DFT results

[r2SCAN] YTaO4 (P2_1/c, No. 14): V/N = 13.1 Å3/atom [observed: YTaO4 (P2/c): volume 12.22 Å³/atom (diffraction)]
[PBEsol] Ba2SrHfTi2O9 (Cmmm, No. 65) (remark: doubtful: the cell and its end members may not have kept one structure): mixing energy relative to Ba2SrTi3O9 and Ba2SrHf3O9 in the Cmmm structure = 10.14 meV atom⁻¹
[PBEsol] NiAl2 (I4/mmm, No. 139), Ge on the Al site (Ge_{Al}), substitution level 1/18: a = 3.143 angstrom, unit cell dimension c = 8.025 angstrom, average distance from the dopant site to its 10 nearest neighbors = 2.639 angstrom, volume change per atom = 0.627 %
[r2SCAN0] poitevinite (H2CuSO5), N on the O site (N_{O}) (site 2 of 5), x_N = 10%: calculated widest band gap in the vicinity of the Fermi level = 2.437 eV, calculated HOMO-LUMO gap = 2.307 eV, net magnetic moment of the simulation cell (spin only) = 1 μB, largest local spin magnetic moment μ_spin = 0.808 μB
[AM05] Ru2CoNiSi8 (C2/m, No. 12) (remark: doubtful: it includes the strain energy of another functional's geometry): formation energy = -0.47 eV/atom
[PBEsol] (10-10)-oriented Na2MgSn surface (P6_3/mmc, No. 194), film thickness 4.3 Å: average nearest-neighbor distance = 2.854 angstrom, separation of the film's two opposite outermost atomic planes = 3.030 angstrom, shortest interatomic distance d_min = 2.651 angstrom
[PBEsol] ordered MgSi0.75Ge0.25N2 (P1, No. 1): conduction-band effective mass = 0.32 m_e
[PBEsol] Y2CSe, (11-20) thin film, ~7 Å thick, indexed on the ordered crystal's axes, outermost Se replaced by Te: average nearest-neighbor distance = 2.458 angstrom, thickness excluding van der Waals radii = 6.798 angstrom, substituent–host NN distance in the slab = 3.203 angstrom
[LDA] ordered InTe0.5Se0.5 (Pmn2_1, No. 31), 2D form, 1 ML: conduction-band effective mass = 0.16 m_e
[PBE] (110)-oriented 3C-SiC surface, 10.8 Å thick hydrogen-passivated film: conduction band minimum below the vacuum level = 3.29 eV
[r2SCAN] MnIrGe2 (P6/mmm, No. 191): magnetic moment = 0.50 μB/atom
[r2SCAN] SrCoO2 (P3_121, No. 152) (remark: doubtful: it includes the strain energy of another functional's geometry): formation energy = -1.95 eV/atom
[PBE] HfSn3S4Se4 (Pm, No. 6), 2D form, 1 ML: calculated E_gap = 0.25 eV
[PET-OMat-S (machine-learned potential)] MnP-type ZrTe: V/N = 24.7 Å3/atom [observed: volume 24.20 Å³/atom (293 K, diffraction)]
[PET-MAD-S 1.6 (machine-learned potential)] ordered In0.5Ga0.5As0.5Sb0.25P0.25 (Pm, No. 6): formation energy = -0.33 eV/atom
[PBE] K2Se3 (Cmc21), (110) surface, 6.0 Å film: valence band maximum below the vacuum level = 4.18 eV
[LDA] (010)-oriented YVSi2 surface (Pmc2_1, No. 26), film thickness 10.7 Å (remark: doubtful: it includes the strain energy of another functional's geometry): specific surface energy = 1.81 J m-2
[PBE] ordered AlP0.5As0.5 (P3m1, No. 156): calculated E_gap = 1.72 eV
[PBEsol] hcp Co (remark: doubtful): mean magnitude of the group velocity on the Fermi surface = 3.473 10⁵ m/s
[PBE] TaWMoP3 (P3m1, No. 156), neutral P vacancy defect (Vac_{P}) (next to 3 Mo and 3 Ta), 24-atom supercell: DOS near E_F (about ±0.4 eV) = 0.499 states/eV per atom
[PET-MAD-S 1.6 (machine-learned potential)] ScAlN2 (P-6m2), (11-20) surface, 7.0 Å film: specific surface energy = 1.53 J m-2
[PBE+D3(BJ)] S (P3121): conduction-band effective mass = 1.30 m_e
[PBE] V2MoO8, Hf on the vanadium site (Hf_{V}) (site 2 of 2) in a sheet, substitution level 1/6 (remark: doubtful): substitution energy E_sub = 0.01 eV
[PET-OMAD-S (machine-learned potential)] Rh2Sn (Pnma, No. 62): V/N = 15.4 Å3/atom [observed: volume 15.94 Å³/atom (diffraction)]
[PBE0@PBE] InGaSSe (Cm), sheet, 1 layer (remark: doubtful): valence band maximum below the vacuum level = 6.81 eV
[revTPSS] InAlSb2 (R3m), (11-20) surface, 6.8 Å film: conduction band minimum below the vacuum level = 4.65 eV
[PBEsol] MgZn3O4 (Cm): shortest interatomic distance d_min = 1.959 angstrom
[SevenNet-l3i5 (machine-learned potential)] (110)-oriented tetragonal LiInO2 surface, film thickness 9.2 Å: specific surface energy = 1.30 J m-2
[SevenNet-l3i5 (machine-learned potential)] zinc-blende GaSb (F-43m, No. 216): speed of sound (longitudinal, polycrystalline) = 2.949 km/s, speed of sound (shear waves, polycrystal) = 1.769 km/s, Debye temperature (elastic) = 189.0 K [observed: longitudinal speed of sound 4.26 km/s (298 K), transverse speed of sound 2.52 km/s, Debye temperature 269 K (cubic, 300 K)]
[AM05] (110)-oriented Ni3Al4 surface (C2/m, No. 12), film thickness 10.9 Å: electron work function = 4.25 eV
[PBEsol] ordered InSe0.25S0.75 (Pm, No. 6): harmonic mean of the directional hole effective masses = 0.313 m_e, shear modulus (VRH average) = 20.02 GPa, VRH Young's modulus = 49.86 GPa, maximum phonon frequency at Γ (simulation cell) = 307.5 1/cm, mixing energy relative to InS and InSe in the Pnnm structure = 4.321 meV atom⁻¹, Poisson's ratio (Voigt–Reuss–Hill average) = 0.245
[PBE] InGa2As3 (I-4m2, No. 119) (remark: doubtful): elastic stiffness c44 = 41.11 GPa, Poisson's ratio (Voigt–Reuss–Hill average) = 0.271, speed of sound (longitudinal, polycrystalline) = 4.312 km/s, speed of sound (shear waves, polycrystal) = 2.417 km/s, Debye temperature (elastic) = 271.7 K